First-principles data

ordered W₀.₅Mo₀.₅S₂ (C2/m), 2D form, 1-layer by PBE+D3(BJ) => formation enthalpy -0.88 eV atom⁻¹
PbO (Pmn21) by SevenNet-l3i5 (machine-learned potential) (remark: doubtful: it includes the strain energy of another functional's geometry) => formation enthalpy -1.07 eV atom⁻¹; vs observed: PbO (phase not stated): formation enthalpy -217.32 kJ/mol (298.15 K)
ZrMoTe₄ (P2₁/m) by DFT (LDA) (remark: doubtful: it includes the strain energy of another functional's geometry) => formation enthalpy -0.48 eV atom⁻¹
D019 Ti₃Sn by RPBE (remark: doubtful: it includes the strain energy of another functional's geometry) => formation enthalpy -0.23 eV atom⁻¹
zinc metasilicate (ZnSiO₃) (Imm2) by DFT-PBE => formation enthalpy -2.04 eV atom⁻¹; vs observed: ZnSiO3 (orthorhombic, Pbca): formation enthalpy -1232 kJ/mol
rock-salt ZrN (Fm-3m) by PET-MAD-S 1.6 (machine-learned potential) => formation enthalpy -1.98 eV atom⁻¹; vs observed: formation enthalpy -365.5 kJ/mol, or -1.894 eV/atom (B1)
rutile-type silicon(IV) oxide by r²SCAN+rVV10 (remark: doubtful: it includes the strain energy of another functional's geometry) => formation enthalpy -3.00 eV atom⁻¹; vs observed: formation enthalpy -874.4 kJ/mol (stishovite, 298 K)
Pt₂NiCuAl₅ (P3m1) by DFT (LDA) (remark: doubtful: it includes the strain energy of another functional's geometry) => formation enthalpy -0.51 eV atom⁻¹
Ti2ZrCN2 (P3m1) by DFT (LDA) (remark: doubtful: it includes the strain energy of another functional's geometry) => formation enthalpy -1.90 eV atom⁻¹
YAl₃P₂N₂ (Cm) by DFT-PBE => formation enthalpy -0.88 eV atom⁻¹
Al₂GaP₃ (Cmc2₁) by PET-OMat-S (machine-learned potential) => formation enthalpy -0.55 eV atom⁻¹
alpha-quartz germanium(IV) oxide (P3₂21) by DFT-PBE => formation enthalpy -1.48 eV atom⁻¹; vs observed: formation enthalpy -537.6 kJ/mol, or -1.857 eV/atom (hexagonal)
MgCrO4 (Cmcm) by DFT-PBEsol => formation enthalpy -2.21 eV atom⁻¹; vs observed: MgCrO4 (phase not stated): formation enthalpy -318.3 kcal/mol
ordered Sn₀.₅Ge₀.₅O₂ (I4₁md) by MACE-MPA-0+D3(BJ) (machine-learned potential) => formation enthalpy -1.87 eV atom⁻¹
ZrSn₃S₈ (P2/m) by PBE+D3(BJ) => formation enthalpy -0.78 eV atom⁻¹
Al6P2SbAs3 (Cm) by DFT-r2SCAN => formation enthalpy -0.57 eV atom⁻¹
GePb₂SiC₃Sn (P1) by PET-OMAD-S (machine-learned potential) => formation enthalpy 0.84 eV atom⁻¹
ordered W₀.₅Mo₀.₅Se₂ (Pmmn), 2D form, 1-layer by PET-MAD-S 1.6 (machine-learned potential) (remark: doubtful: it includes the strain energy of another functional's geometry) => formation enthalpy -0.66 eV atom⁻¹
MgSn5O6 (Pmm2), sheet, 1 layer by SevenNet-l3i5+D3(BJ) (machine-learned potential) (remark: doubtful: it relaxed to a cell whose proportions differ from the given one's by over 8%) => formation enthalpy -1.42 eV atom⁻¹
TaNbC2 (C2) by BLYP (remark: doubtful: it includes the strain energy of another functional's geometry) => formation enthalpy -0.22 eV atom⁻¹
ordered Ga₀.₈Al₀.₂As₀.₈Sb₀.₂ (Imm2) by PET-OMat-S (machine-learned potential) => formation enthalpy -0.31 eV atom⁻¹
cubic gallium(III) antimonide by DFT-PBE => formation enthalpy -0.17 eV atom⁻¹; vs observed: formation enthalpy -44 kJ/mol (zincblende, 298 K)
WTaSi₄ (Cmmm) by DFT-PBE => formation enthalpy -0.37 eV atom⁻¹
TiCr₂Si₆ (C222) by DFT (LDA) (remark: doubtful: it includes the strain energy of another functional's geometry) => formation enthalpy -0.40 eV atom⁻¹
CsRbSnIBr5 (Imm2) by DFT (LDA) => formation enthalpy -1.52 eV atom⁻¹
YSc₂Al₂N₅ (C2/m) by revTPSS (remark: doubtful: it includes the strain energy of another functional's geometry) => formation enthalpy -1.52 eV atom⁻¹
SnCSi₆ (R3m) by DFT-PBEsol (remark: doubtful: it includes the strain energy of another functional's geometry) => formation enthalpy 0.28 eV atom⁻¹
Pt₃Se₄S₂ (R3) by PBE+D3(BJ) => formation enthalpy -0.39 eV atom⁻¹
bismuth sulphide (Bi₂S₃) (C2/m) by r²SCAN+D3(BJ) => formation enthalpy -0.42 eV atom⁻¹; vs observed: Bi2S3 (Pnma): formation enthalpy -143 kJ/mol
Ni₂GaSb (Pmn2₁) by DFT-PBE (remark: doubtful: it includes the strain energy of another functional's geometry) => formation enthalpy -0.24 eV atom⁻¹
CoCu₃ (Pm3̄m) by SevenNet-0 (machine-learned potential) => formation enthalpy 0.16 eV atom⁻¹
ordered SrAl₀.₅In₀.₅Sn (P6₃mc) by DFT-PBEsol => formation enthalpy -0.51 eV atom⁻¹